Calculated properties

BiFeO3 (space group R3m) by CHGNet 0.3.0 (machine-learned potential) -> volume per atom 13.4 A^3/atom [experiment: BiFeO3 (R3c): volume 12.48 Å³/atom (diffraction)]
NaRhS2 (space group P-3m1) by LC-ωPBE -> volume per atom 17.3 A^3/atom
Mo3Si4C7 (space group R3m, no. 160) by DFT-r2SCAN (remark: doubtful: the average over energy may be far from the value at the Fermi level itself, and can even change the other way) -> DOS near EF (about ±0.4 eV) 0.341 states/eV per atom
Li2TaBiO6 (space group R3), +1.5% shear strain between [0001] and [11-20] by DFT-PBEsol -> median optical transition energy 5.472 eV, strain energy 0.737 meV/atom, shearing stress (τ) 1.421 GPa